{"compound": "InGaMgO4", "space_group": "R3m", "system": "+1.6% biaxial strain in the (0001) plane, other dimensions held", "method": "optB88-vdW", "CBM effective mass [m0]": 0.22}
{"compound": "Co3N", "space_group": "P6322", "system": "-1.5% biaxial strain in the (11-20) plane", "method": "vdW-DF2", "density of states within about 0.2 eV of the Fermi energy [states/eV per atom]": 1.304, "spin polarization ratio near the Fermi energy [%]": -34.31, "maximum local spin moment [μ_B]": 0.674}
{"compound": "Ba4Sn2Bi5", "space_group": "P2/m", "method": "LDA", "remark": "doubtful: it includes the strain energy of another functional's geometry", "formation energy from the elements [eV atom⁻¹]": -0.7}
{"compound": "Hf2ZrTiN4", "space_group": "#12", "system": "+3% biaxial strain in the (100) plane", "method": "r2SCAN", "density of states within about 0.2 eV of the Fermi energy [states/eV per atom]": 0.373, "average of the two in-plane principal stresses (tension taken as positive) [GPa]": 14.18}
{"compound": "Ca2ZnSO6", "space_group": "R-3", "method": "PBEsol", "ρ [g/cc]": 4.514, "average nearest-neighbor distance [Å]": 1.851, "length of lattice vector a [Å]": 5.280, "c-axis length [Å]": 12.51, "average of the 6 shortest interatomic distances from the S site [Å]": 1.685}
{"compound": "FeC4O4", "space_group": "#72", "system": "+1% uniaxial strain along [100]", "method": "r2SCAN+rVV10", "calculated electronic band gap [eV]": 2.4}
{"compound": "Mo4Ag3", "space_group": "#69", "method": "PBEsol", "calculated electronic band gap [eV]": 0.0}
{"compound": "Hg3Zn3Se4Te2", "space_group": "#8", "system": "+0.8% biaxial strain in the (100) plane", "method": "PET-MAD-S 1.6+D3(BJ) (machine-learned potential)", "volume [Å³/atom]": 28}
{"compound": "CS14", "space_group": "#166", "system": "at 1 GPa", "method": "HSE06+D3", "remark": "doubtful", "CBM effective mass [m0]": 0.57}
{"compound": "Ga2BPAs2", "space_group": "#44", "system": "+2% biaxial strain in the (001) plane", "method": "vdW-DF-cx", "remark": "doubtful: the gap is so narrow that the bands may be inverted", "CBM effective mass [m0]": 0.30}
{"compound": "Ag2O", "space_group": "#227", "method": "PET-OMAD-S (machine-learned potential)", "volume [Å³/atom]": 34, "experiment": "Ag2O (Pn-3m): volume = 17.50 Å³/atom (diffraction)"}
{"compound": "BaSn2O3", "space_group": "#15", "method": "HSE06", "formation energy from the elements [eV atom⁻¹]": -1.9}